Calculated properties

MEAM (force field) gives Mn5Fe2Co7 (P4/mmm) a volume per atom of 11.5 Å3/atom.
DFT-PBEsol gives Cu2ZnGeS4 (P1) an E_form of -0.48 eV/atom.
r²SCAN+rVV10 predicts that C7H5Br2NO2 (P-1) (+2% uniaxial strain along [010]) has a volume per atom of 11.9 Å3/atom. In the lab, unstrained C7H5Br2NO2 (P-1) shows a volume of 12.35 Å³/atom (293 K, diffraction).
vdW-DF-C09 gives TaPtSe2Te2 (P-3m1) an elastic tensor component C33 of 46.74 GPa, an elastic tensor component C44 of 30.71 GPa and a VRH Poisson's ratio of 0.249.
SevenNet-l3i5 (machine-learned potential) gives Nb2Mo5 (I4/mmm, tetragonal) (ε_[110] = -1.6%, uniaxial) a volume per atom of 16.5 Å3/atom.
MACE-MPA-0 (machine-learned potential) predicts that Co2Pb5 (R-3m) (remark: without LO-TO splitting) has an ω_max(Γ) of 171 1/cm.
AM05 predicts that CaScMn2Ge2 (P-3m1, trigonal) (magnetic configuration: parallel) has a calculated energy gap of 0.00 eV.
r²SCAN+SOC predicts that Hf3Ga3Al2 (Pmmm, orthorhombic) (in the unit cell of Ti3Ga3Al2) has a D(E) averaged from about 0.2 eV below to about 0.2 eV above EF of 0.379 states/eV per atom.